DFT-r2SCAN gives YMn4Cu4Al4 (space group I4/mmm) a formation energy of -0.23 eV per atom.

r²SCAN+U predicts that MnTi2Br6 (space group C2/m) has a formation energy of -1.40 eV per atom.

DFT-r2SCAN predicts that K2NiF4-type Cs2CdCl4 (space group I4/mmm) has a formation energy of -1.95 eV per atom. Experiment gives it a formation enthalpy of -1326 kJ/mol (powder, 298.1 K, solution calorimetry).

r²SCAN+U+rVV10 gives RbCrCl3 (space group C2/c) a formation energy of -1.75 eV per atom.

DFT-PBE gives VIr2Zn (space group Fm-3m) a formation energy of -0.32 eV per atom.

DFT-PBE predicts that ZrVSi (space group Pnma, no. 62) has a formation energy of -0.73 eV per atom.

DFT-r2SCAN gives LaRh₆Si₄ (space group P-6m2, no. 187) a formation energy of -1.03 eV per atom.

DFT-r2SCAN gives Na4Ir5Pd3B8 (space group P2) a formation energy of -0.31 eV per atom.

DFT-r2SCAN predicts that K₃Na₃TcAs₃O (space group P6₃mc, no. 186) has a formation energy of -0.66 eV per atom.

DFT-PBE gives K₂S₂O₇ (space group C2, no. 5) a formation energy of -1.64 eV per atom. Measurements on K2S2O7 (monoclinic, C2/c) find a formation enthalpy of -1984.5 kJ/mol, or -1.8698 eV/atom (298 K).

r²SCAN+rVV10 predicts that Na₂MgSnS₄ (space group P2/m, no. 10) has a formation energy of -1.21 eV per atom.

r²SCAN+rVV10 gives YOCl (space group P2₁3, no. 198) a formation energy of -3.41 eV per atom. Measurements on YOCl (P4/nmm) find a formation enthalpy of -1005 kJ/mol (powder, 298 K, solution calorimetry in 4 N HCl).

DFT-r2SCAN predicts that CdFe₂Se₄ (space group I-4, no. 82) has a formation energy of -0.46 eV per atom.

DFT-PBE gives AgInS₂ (space group I-4m2, no. 119) a formation energy of -0.19 eV per atom.

DFT-PBE predicts that GdPt7 (space group Fm-3m) has a formation energy of -0.44 eV per atom.

r²SCAN+U predicts that YCr₄Ti₃O₁₂ (space group R-3, no. 148) has a formation energy of -2.85 eV per atom.